DFT results

Q: What does r2SCAN+rVV10, without spin-orbit coupling give for LiSi7S (space group #164)?
A: The mean electron mass is 0.37 m_e.

Q: What does r2SCAN give for neodymium dititanate (space group #139)?
A: The volume is 13.3 Å³/atom.
As measured, Nd2Ti2O7 (P21) has a volume of 12.26 Å³/atom (293 K, diffraction).

Q: What does r2SCAN+rVV10 give for cubic BaNbO3?
A: The least plasma energy over polarisations is 4.71 eV, the share of sunlight that a flat surface absorbs is 38 %, the plasmonic quality −ε1/ε2 at 633 nm is 3.42, the reflectance at 633 nm is 75 % and the transmittance of daylight through a film 10 nm thick is 97 %.

Task: estimate the PBEsol result for MgRhH3 (space group #221).
Answer: energy of formation -0.36 eV/atom

Task: estimate the r2SCAN result for Na2Ni3S4 (space group #1).
Answer: energy of formation -0.67 eV/atom

Task: estimate the r2SCAN+rVV10 result for BaMgGeBi (space group #139).
Answer: density 5.96 g/cm³, energy above competing phases 188 meV/atom, cohesive energy 3.21 eV/atom and states at Fermi level 0.64 per eV per atom

Q: What does r2SCAN+rVV10 give for Ge23Si4 (space group #227)?
A: The volume is 22.1 Å³/atom.

Q: What does rev-vdW-DF2 give for BaPd3Te2 (space group #150)?
A: The energy of formation is -0.54 eV/atom.

Task: estimate the r2SCAN result for sodium bismuth disulfide (space group #166).
Answer: energy of formation -0.88 eV/atom

Q: What does r2SCAN give for BaSn5 (space group #191)?
A: The plasma energy in r2SCAN is 6.55 eV, the resistivity at 300 K of a square wire 8 nm wide in r2SCAN is 50.7 μΩ cm, the phonon-limited resistivity at 77 K by Ziman's formula in r2SCAN is 13.23 μΩ cm, the rise of the phonon-limited resistivity with temperature at 300 K in r2SCAN is 0.34 % per K, the Drude lifetime of the electrons at 300 K in r2SCAN is 2.1 fs and the ratio of the highest to the lowest resistivity by direction in r2SCAN is 3.91.

Task: estimate the linear response in r2SCAN result for YRh3B2 (space group #191).
Answer: electron-phonon coupling λ in r2SCAN 0.75

Q: What does anisotropic Eliashberg theory in PBEsol give for LaBe2Si2 (space group I4/mmm)?
A: The superconducting temperature by anisotropic Eliashberg theory is 3.7 K.

Q: What does HSE06, on the structure from r2SCAN give for NaLi3(BF4)4 (space group P2/m)?
A: The electronic permittivity in HSE06 is 1.77.

Task: estimate the r2SCAN result for KBaVO4 (space group Pnma) (remark: without LO-TO splitting).
Answer: top optical phonon 898 cm-1

Q: What does r2SCAN+D4 give for defect chalcopyrite cadmium selenogallate?
A: The volume is 25.6 Å³/atom.
Experimentally, CdGa2Se4 (I-4) has a volume of 25.28 Å³/atom (diffraction).

Q: What does r2SCAN give for NaMgAlF6 (space group R3)?
A: The energy of formation is -3.68 eV/atom.